{"formula": "SrNi2As2", "sg": "I4/mmm", "case": "in the SrCr2As2 lattice", "xc": "PBEsol", "DOS within ~0.2 eV of EF [states/eV per atom]": 0.884}
{"formula": "Ge9C", "sg": "Imm2", "xc": "PBE+rVV10L", "remark": "doubtful: it includes the strain energy of another functional's geometry", "formation energy from the elements [eV per atom]": 0.2}
{"formula": "Mg3H4O5", "sg": "P-3m1", "case": "+1% axial strain in the [1-100] direction", "xc": "SevenNet-l3i5+D3(BJ) (machine-learned potential)", "E_strained − E_unstrained [meV/atom]": 0.405, "uniaxial stress σ (positive in tension) [GPa]": 1.572}
{"formula": "MoZr2VN4", "sg": "P4mm", "xc": "LDA", "remark": "doubtful: it includes the strain energy of another functional's geometry", "formation energy from the elements [eV per atom]": -1.7}
{"formula": "CrPS4", "sg": "C2/m", "case": "(001)-plane biaxial strain: -2.25%", "xc": "HSE06", "magnetic moment [μB/atom]": 0.5}
{"formula": "Ga2NAs", "sg": "R3m", "xc": "r2SCAN", "average volume per atom [Å3/atom]": 17}
{"formula": "ordered Sn1.5Ge1.5N4", "sg": "P-6", "case": "+2% axial strain in the [1-100] direction", "xc": "PBEsol", "average volume per atom [Å3/atom]": 14}
{"formula": "Li4MnCo3O8", "sg": "C2/m", "xc": "PET-OMat-S (machine-learned potential)", "average volume per atom [Å3/atom]": 8}
{"formula": "Ni3PtSi4", "sg": "Pm", "case": "[100]–[010] shear strain: +4.5%", "xc": "WC", "DOS within ~0.2 eV of EF [states/eV per atom]": 0.307}
{"formula": "K2TeBr6", "sg": "Fm-3m", "case": "pressure: 2 GPa", "xc": "LDA", "lowest ω_opt(Γ) (< 0 if imaginary) [cm⁻¹]": -43.35}
{"formula": "ZrGeO4", "sg": "Cmmm", "xc": "PBEsol", "distance from Zr to its farthest first-shell neighbor [Å]": 2.113}
{"formula": "B2 RuAl", "case": "(111)-plane biaxial strain: +0.75%", "xc": "PET-MAD-S 1.6 (machine-learned potential)", "remark": "without LO-TO splitting", "ω_max(Γ) [cm⁻¹]": 326}
{"formula": "Ba2Zr6BCl17", "sg": "I4/m", "case": "+2.4% biaxial strain in the (110) plane", "xc": "PBEsol", "average volume per atom [Å3/atom]": 26, "experiment": "unstrained Ba2Zr6BCl17 (I4/m): volume = 25.01 Å³/atom (diffraction)"}
{"formula": "PdWS3Se", "sg": "P3m1", "case": "pressure: 4.5 GPa", "xc": "rev-vdW-DF2", "average volume per atom [Å3/atom]": 18}
{"formula": "spinel Co2TiO4", "sg": "Fd-3m", "xc": "PBEsol", "DOS within ~0.4 eV of EF [states/eV per atom]": 0.684, "maximum site-projected spin moment [μB]": 2.530, "experiment": "Co2TiO4 (alloy, Fd-3m): ordered moment = 2.11 μB (for Co, 1.6 K, neutron powder diffraction)"}
{"formula": "Sr2MnCoO6", "sg": "Fm-3m", "xc": "PBE", "formation energy from the elements [eV per atom]": -1.9}
{"formula": "diamond cubic Sn", "xc": "PBEsol", "DOS within ~0.2 eV of EF [states/eV per atom]": 0.069, "modulus of rigidity (Hill average) [GPa]": 21.76, "Young's modulus (Voigt–Reuss–Hill average) [GPa]": 55.73, "C11 [GPa]": 62.71, "C12 [GPa]": 32.07, "C44 [GPa]": 27.54, "experiment": "C11 = 69 GPa (gray tin, 300 K), C12 = 29.3 GPa (gray tin, 300 K), C44 = 36 GPa (gray tin (α), single crystal); Sn (tetragonal (white tin), I41/amd): Young's modulus = 53 GPa; Sn (β, I41/amd): shear modulus = 18.4 GPa (293 K)"}
{"formula": "LuSe", "sg": "P6_3mc", "xc": "PBEsol", "total density of states (TDOS) at EF [states/eV per atom]": 1.422, "⟨vF⟩ [10⁵ m/s]": 2.537, "energy relative to the rock-salt phase [meV/atom]": 514.9}
{"formula": "cubic PbHfO3", "sg": "Pm-3m", "xc": "SevenNet-l3i5 (machine-learned potential)", "average volume per atom [Å3/atom]": 14, "experiment": "PbHfO3 (Pbam): volume = 14.12 Å³/atom (diffraction)"}
{"formula": "AsTe2I", "sg": "Pmma", "xc": "WC", "formation energy from the elements [eV per atom]": -0.1}
{"formula": "antifluorite Rb2O", "xc": "PBEsol", "density [g/cm³]": 4.126, "mean nearest-neighbor separation [Å]": 2.902, "lattice constant a [Å]": 6.701, "average of the 8 shortest interatomic distances from the O site [Å]": 2.902, "experiment": "density = 4 g/cm³ (cubic, 298 K), a = 6.74 Å (fluorite, X-ray diffraction)"}
{"formula": "AlB2As3", "sg": "P-3m1", "case": "pressure: 4.5 GPa", "xc": "LDA", "DOS within ~0.4 eV of EF [states/eV per atom]": 0.335}
{"formula": "AlCu", "sg": "P4/mmm", "case": "+2.25% biaxial strain in the (001) plane, other dimensions held", "xc": "PBEsol", "lowest ω_opt(Γ) (< 0 if imaginary) [cm⁻¹]": 214.9}
{"formula": "SrCeO3", "sg": "P3m1", "xc": "MACE-MPA-0 (machine-learned potential)", "formation energy from the elements [eV per atom]": -3.3, "experiment": "SrCeO3 (Pnma): formation enthalpy = -1687 kJ/mol (298.15 K, solution calorimetry in HCl + KI)"}